First-principles data

At the PBEsol level, Ti<sub>8</sub>CN<sub>3</sub> (space group P2/m) (at a pressure of 12 GPa) shows a volume per atom of 12 Å³ per atom.
According to PBEsol, GeSi<sub>5</sub> (space group Pmma) (-2.4% uniaxial deformation along [010]) has a volume per atom of 20 Å³ per atom.
According to PBEsol, TiSi5N8 (space group I-4) has a volume per atom of 10 Å³ per atom.
According to PBEsol, PdSe2 (space group Pa-3) has a volume per atom of 20 Å³ per atom. Measurements on PdSe2 (Pbca) find a volume of 21.20 Å³/atom (diffraction).
At the LDA level, ZnSn<sub>5</sub>O<sub>6</sub> (space group Cm) (at a pressure of 10 GPa) shows a volume per atom of 14 Å³ per atom.
According to PBEsol, Y2InGaO6 (space group P-6m2) (+1% biaxial strain in the (10-10) plane) has a volume per atom of 13 Å³ per atom.
At the PET-OMat-S (machine-learned potential) level, HfNbN2 (space group P4/mmm) (+2% uniaxial strain along [100]) shows a volume per atom of 11 Å³ per atom.
At the PET-OMat-S (machine-learned potential) level, Rb<sub>2</sub>AgInBr<sub>6</sub> (space group Fm-3m) (under biaxial strain of -1.2% in the (001) plane) shows a volume per atom of 34 Å³ per atom.
At the PET-OMat-S (machine-learned potential) level, 211 MAX phase Cr<sub>2</sub>AlC shows a volume per atom of 11 Å³ per atom.
At the PBEsol level, ordered Hg<sub>0.5</sub>Cd<sub>0.5</sub>S<sub>0.5</sub>Te<sub>0.5</sub> (space group R3m) (at a pressure of 2 GPa) shows a volume per atom of 28 Å³ per atom.
According to PBE, BiP<sub>3</sub> (space group R-3m) (at a pressure of 2 GPa) has a volume per atom of 23 Å³ per atom.
According to MACE-MPA-0 (machine-learned potential), TiNi<sub>4</sub>As<sub>2</sub> (space group P4<sub>2</sub>/mnm) has a volume per atom of 13 Å³ per atom.
At the PBEsol level, ordered Au<sub>2</sub>In<sub>0.5</sub>Ga<sub>0.5</sub> (space group C2) shows a volume per atom of 18 Å³ per atom.
At the r²SCAN level, CdHgSSe (space group R3m) shows a volume per atom of 28 Å³ per atom.
At the AM05 level, rutile SnO<sub>2</sub> shows a volume per atom of 13 Å³ per atom. Measurements on SnO2 (P42/mnm) find a volume of 11.97 Å³/atom (diffraction).
At the SevenNet-0+D3(BJ) (machine-learned potential) level, ordered Sb<sub>2</sub>S<sub>1.5</sub>Te<sub>1.5</sub> (space group C2/m) shows a volume per atom of 28 Å³ per atom.